When As at the Ge position (As_Ge) (site 2 of 13) in ordered Ge₆.₅Si₀.₅C (#1) (site fraction 1/26) is calculated with HSE, the computed energy gap between occupied and unoccupied states is 0.000 eV.
We ran r²SCAN on a neutral Ru vacancy (V_Ru) in Ti₂RuRh (#225) (32-site supercell) and found that its DOS within ~0.4 eV of EF is 0.860 states/eV per atom.
When Mg₄Au₃Cu (#166) is calculated with GGA-PBEsol, the K0 is 88 GPa.
We ran GGA-PBEsol on a (100) slab of Co₂Al (#65) (6.0 Å thin film) and found that its DOS within ~0.2 eV of EF is 1.159 states/eV per atom, its spin polarization near the Fermi level is -54.50 % and its maximum site-projected spin moment is 1.729 μ_B.
When the (100) surface of In3PAs2 (Imm2) (8.5 Å film) is calculated with r²SCAN, the conduction band minimum below the vacuum level is 3.9 eV.
We ran BLYP on the (110) surface of Ni2CuSb (Fm-3m) (6.3 Å film) and found that its E_surf is 0.7 J m⁻².
When Zn at the Cu position (Zn_Cu) in chalcopyrite copper indium diselenide (site fraction 1/10) is calculated with vdW-DF3-opt1 (remark: doubtful: it includes the strain energy of another functional's geometry), the ΔE_sub is -0.2 eV.
When InGa₃Al₂Sb₆ (#3) is calculated with GGA-PBEsol, the DOS within ~0.4 eV of EF is 0.383 states/eV per atom.
We ran GGA-PBEsol on a (110) slab of MgZrIrAl (#216) (4.5 Å thin film) and found that its work function Φ is 3.9 eV.
When neutral antisite Pd on the Pt sublattice (Pd_Pt) (site 5 of 5) in RuPt₁₄Pd (#123) (32-site supercell) is calculated with r²SCAN, the average outward movement of the atoms coordinating the defect site is -0.002 Å and the maximum displacement of a host atom from its unrelaxed position is 0.011 Å.
We ran r²SCAN on TiNiCuAl (#44) and found that its DOS within ~0.4 eV of EF is 0.488 states/eV per atom, its polycrystalline shear modulus in the Voigt-Reuss-Hill approximation is 71.00 GPa, its E_Hill is 186.4 GPa, its Poisson's ratio (Voigt–Reuss–Hill average) is 0.312, its polycrystalline longitudinal sound velocity is 6.404 km/s and its speed of sound (shear waves, polycrystal) is 3.345 km/s.
We ran r²SCAN on Y at the La position (Y_La) in La₂Ru₃Co (#166) (site fraction 1/8) and found that its lattice constant a is 5.380 Å, its c-axis length is 13.11 Å, its mean distance between the dopant and its 16 nearest neighbours is 3.151 Å and its per-atom volume change ΔV/V0 is -0.813 %.
We ran SevenNet-l3i5 (machine-learned potential) on RbLi₂AcBiSb (#12) and found that its K0 is 17 GPa.
We ran r²SCAN on a (10-10) slab of CaPd₄Ga₂Al (#166) (3.7 Å thin film) and found that its E_surf is 1.3 J m⁻².
When HfTi2Cu3Ga3 (Amm2) is calculated with r²SCAN, the DOS within ~0.4 eV of EF is 0.470 states/eV per atom and the enthalpy of mixing ΔH_mix from the P-62m end members HfCuGa and TiCuGa is 4.269 meV/atom.
When Nb5VMo6Si4 (C2) is calculated with r²SCAN, the DOS within ~0.4 eV of EF is 0.427 states/eV per atom and the enthalpy of mixing ΔH_mix from the R32 end members V₃Mo₃Si₂ and Nb₃Mo₃Si₂ is 11.15 meV/atom.
When Hf at the In position (Hf_In) (site 2 of 3) in In₃Al₅P₆As₂ (#6) (site fraction 1/6) is calculated with GGA-PBEsol, the ΔE_sub is 0.4 eV.
When TiCoAl (#194) is calculated with GGA-PBEsol (remark: without LO-TO splitting), the top zone-centre optical mode is 397 cm⁻¹.
We ran TM on the (10-10) surface of Rb2AgCoCl6 (P-3m1) (17.8 Å film) (remark: doubtful: it includes the strain energy of another functional's geometry) and found that its E_surf is 0.2 J m⁻².
We ran r²SCAN on the (100) surface of TaPtNiCu (I-4m2) (3.8 Å film) and found that its DOS within ~0.2 eV of EF is 0.398 states/eV per atom.
We ran TPSS on a neutral Ni vacancy (V_Ni) (next to 3 Hf, 4 Si and 1 Ti) in HfTiNi₂Si₂ (#160) (vs. pure elements, 24 atoms/cell) (remark: doubtful: it includes the strain energy of another functional's geometry) and found that its formation energy E_f is 1.5 eV.
When S at the N position (S_N) (site 2 of 4) in MgAl₆HfN₈ (#12) (site fraction 1/16) is calculated with r²SCAN, the lattice constant a is 19.59 Å, the b is 2.960 Å, the c-axis length is 5.141 Å, the mean distance between the dopant and its 6 nearest neighbours is 2.250 Å and the per-atom volume change ΔV/V0 is 4.221 %.
When La₃CrAl₃Ge₂ (#189) is calculated with r²SCAN, the atomic volume is 23 A^3/atom.
When RuO2 (P42/mnm) is measured, the volume is 10.45 Å³/atom (diffraction). When ruthenium dioxide (#136) is calculated with MACE-MPA-0 (machine-learned potential), the atomic volume is 11 A^3/atom.